Simulation summary

formula, space group, measured, functional, result
wurtzite MgTe, -, volume = 32.42 Å³/atom (diffraction), DFT (PBE), average volume per atom 34.5 A^3/atom
Li5SrYbBi3, I4mm, -, r2SCAN+rVV10, shear modulus μ 25.7 GPa; E 61.4 GPa